Simulation summary

LaScAg2Cd2P4 (space group P3m1), 2 + 2 superlattice
functional: PBEsol0
calculated band gap: 1.67 eV

β-cristobalite SiO2 (space group I-42d)
functional: LAK
calculated band gap: 6.01 eV
observed: SiO2 (P3221): optical gap 8.5 eV (the onset of absorption, not the exciton's peak, at 80 K, by optical absorption, on a single crystal)

Pd1 Pt1 V6 (space group No. 115), 2/2 superlattice
functional: PBEsol
calculated band gap: 0.00 eV

ordered Mg2Zn0.5Hg0.5As2 (space group No. 156), 2/2 superlattice
functional: HSEsol
calculated band gap: 0.52 eV

tantalum(IV) selenide, atomically thin sheet, 2L, parallel orientation, Se eclipsing Se
functional: r2SCAN+D3(BJ)
calculated band gap: 0.00 eV

1T-palladium ditelluride
functional: HSEsol
calculated band gap: 0.00 eV
observed: band gap 0 eV (a metal, no gap)

ordered CdSe0.25Te0.75 (space group No. 160)
functional: PBEsol
calculated band gap: 0.30 eV

MgSiAsP (space group P-4), 2 + 2 superlattice
functional: PBEsol
calculated band gap: 1.08 eV

ordered Ta0.5Nb0.5N (space group No. 51), 1/1 superlattice
functional: PBEsol
calculated band gap: 0.00 eV

Ba2ScBiN6 (space group P4/mmm), 1 + 1 superlattice
functional: r2SCAN+SOC
calculated band gap: 0.00 eV

ordered Hf0.25Zr0.25Ti0.5Te2 (space group No. 11), 2/2 superlattice
functional: HSE06+D3(BJ)
calculated band gap: 0.00 eV

Ga1 Hg1 In1 S4 (space group No. 82), 1/1 superlattice
functional: LDA
calculated band gap: 1.23 eV
observed: Ga1 Hg1 In1 S4 (phase not stated): band gap 2.3 eV (hexagonal)

ordered Hg0.5Zn0.5S (space group No. 8)
functional: B3LYP
calculated band gap: 1.79 eV

Lu2NbVCo8 (space group P-4m2), 1 + 1 superlattice
functional: WC
calculated band gap: 0.00 eV

Ag1 Ir2 Mo4 Pt1 (space group No. 25)
functional: vdW-DF-C09
calculated band gap: 0.00 eV

Au1 Pd1 (space group No. 166), 4/4 superlattice
functional: HSE06
calculated band gap: 0.00 eV